Simulation summary

hcp Lu(11-20) surface, d_slab = 7.0 Å by PBE → mean NN distance 3.319 angstrom, film thickness measured between the outermost atomic centers 5.118 angstrom, minimum atomic pair distance r_min 3.287 angstrom
GeS4Zn2(101) surface (I-42m), d_slab = 14.0 Å by HSE06@PBE → calculated min. direct gap 3.681 eV
CNbSiW (Pmm2) by PBEsol → E_form -0.1 eV/atom
Hf3C2N (I4/mmm) by PBEsol → V/N 12 Å^3/atom
PtTe (R-3m), sheet, 3 layers by LDA (VWN)+SOC → near-Fermi-level density of states (DOS, window half-width ≈ 0.2 eV) 0.497 states/eV per atom
C3MoSi2 (P3m1), neutral Si vacancy (VSi) (site 4 of 4), 48-atom simulation cell, with respect to the elemental phases by PET-OMat-S (machine-learned potential) → formation energy E_f 5.2 eV
Hf2ZrSe6 (hafnium zirconium selenide), Ta incorporated on the Hf sublattice (TaHf) in a sheet, with 25% tantalum by PBE (remark: doubtful) → cell spin magnetic moment 0.329 μB, largest on-site spin moment 0.175 μB
Al3As2P(11-20) surface (P3m1), d_slab = 7.9 Å by HSEsol → E_vac − E_VBM 6.0 eV
Ge2Sc2Se5 (P-3m1), atomically thin sheet, layer number N = 1 by r2SCAN+rVV10 → E_form -1.1 eV/atom
CHf2N (R-3m), P incorporated on the C sublattice (PC), with 6.25% phosphorus by r2SCAN → near-Fermi-level density of states (DOS, window half-width ≈ 0.4 eV) 0.197 states/eV per atom
CdSnSb2 (R3m), Bi substituting for Sn, 1 in 7 by PBEsol → energy of substitution 0.5 eV
HfZr2Se6 (hafnium zirconium selenide) (R-3), atomically thin sheet, 3-layer stack by PBE → effective mass of electrons 0.38 mₑ
In2Al3P3As2 (R3m), (11-20) surface, 8.1 Å film by PBEsol → E_vac − E_VBM 5.4 eV
Ti2MnB6 (R-3m) by MACE-MPA-0 (machine-learned potential) → bulk elastic modulus 237 GPa
Sn2S3Se (Pmc21), sheet, 1 layer by HSE06@PBE → calculated energy gap 1.8 eV
MgS2 (magnesium sulfide) (R-3m), (11-20) facet, d_slab = 21.9 Å by LDA (remark: doubtful: it includes the strain energy of another functional's geometry) → surface formation energy 0.8 J/m2
CIn2S (R3m), Ga incorporated on the In sublattice (GaIn) (4-fold site), substitution level 1/26 by PET-OMat-S (machine-learned potential) → energy of substitution -0.5 eV
MgNb2O9PbSr2 (P-3m1) by PW91 (remark: doubtful: it includes the strain energy of another functional's geometry) → E_mix (ref. Sr3MgNb2O9 and Pb3MgNb2O9, both P-3m1) 0.953 meV/atom
TiMoSi2 (titanium molybdenum silicide), thin (100)-oriented layer, thickness ≈ 8 Å, indices referred to the ordered cell, Zr substituted for the outermost Ti by rev-vdW-DF2 → work function Φ 4.1 eV
NbVC (niobium vanadium carbide) (P3m1), neutral B interstitial (B_i), 27-atom simulation cell, with respect to the elemental phases by r2SCAN+rVV10 (remark: doubtful: it includes the strain energy of another functional's geometry) → formation energy E_f -0.7 eV
hexagonal antiperovskite Ba3LiN by PBEsol+D3(BJ) → near-Fermi-level density of states (DOS, window half-width ≈ 0.4 eV) 0.804 states/eV per atom
GeSi5(11-20) surface (P3m1), 7.7 Å layer with hydrogen surface passivation by SCAN → E_vac − E_VBM 4.9 eV
M'-O4TaY by HSE06@PBE → calculated max. energy gap near EF 5.941 eV, calculated energy gap between occupied and unoccupied states 5.941 eV [observed: band gap = 5.1 eV (powder, absorption edge and luminescence excitation)]
SnPt2S6 (tin platinum sulfide) (C2/m), atomically thin sheet, layer number N = 1 by r2SCAN+rVV10 → calculated energy gap 1.7 eV